Computed values

compound  space group  case  experimental value  theory  remark  volume [Å³ per atom]
Zn3CaO4  Cm  P1 order with 46% unlike pairs  -  vdW-DF  -  14.1
AlGa6P6Sb  R3m  -  -  r2SCAN  -  21.4
C5H4N2Se2  P21/m  at 1 GPa  -  HSE06+D3(BJ)  -  11.1
ordered Sb2AsTe0.5S1.5  Cm  -1.6% uniaxial strain along [010]  -  HSE06+D3  -  25.6
Pd8WNb  P4/m  -  -  MACE-MPA-0 (machine-learned potential)  -  15.5
L12 Pd3V  -  -  Pd3V (I4/mmm): volume 14.34 Å³/atom (diffraction)  AM05  -  14.1
NOBr  Pnma  -  -  SevenNet-0+D3(BJ) (machine-learned potential)  doubtful: it relaxed to a cell whose proportions differ from the given one's by over 8%  24.1
orthorhombic TiNiSi  Pnma  -2% uniaxial strain along [100]  unstrained TiNiSi (Pnma): volume 13.19 Å³/atom (diffraction)  PBEsol  -  12.7
VCsBr6  F-43m  -  -  rSCAN  -  37.5
Cu3Pt  Pm-3m  -  -  HSE06  -  12.8
D022 Mn3Ga  I4/mmm  -  -  r2SCAN  not the ground state; doubtful  12.9
Cu3Co2Zr3  P-62m  -  -  PET-MAD-S 1.6 (machine-learned potential)  -  15.5
PtTiTe4  P2/m  -  -  LDA  -  25.5
Mg6SSe2Te3  Pm  -  -  PBEsol  -  28.8
antimony monophosphide  C2/m  at 2 GPa  -  PET-OMat-S (machine-learned potential)  -  26.3
In3Ru2Ti3  P-62m  -  -  SevenNet-0 (machine-learned potential)  -  18.0
ordered BiGaSe1.5Te1.5  R3m  -  -  r2SCAN+rVV10  -  28.2
C18H14O2S2  P-1  at 4 GPa  C18H14O2S2 (P-1) at ambient pressure: volume 10.94 Å³/atom (293 K, diffraction)  HSE06+D3(BJ)  -  8.6
Sn3Rh2RuU3  P-6  +0.5% biaxial strain in the (0001) plane  -  PBEsol  -  20.1
AlB2N2P  P3m1  -  -  HSE06  -  9.4
Mo3CrV8  C2/m  +0.5% biaxial strain in the (100) plane  -  PET-MAD-S 1.6 (machine-learned potential)  -  13.9
C4H7BrClNS2  Cc  at 0.5 GPa  -  HSE06+D3  -  12.8
carbon ditelluride  P42/mnm  at 2 GPa  -  LDA  -  27.0
Nb2Ti2Si3  R-3m  -  -  PBEsol  -  16.5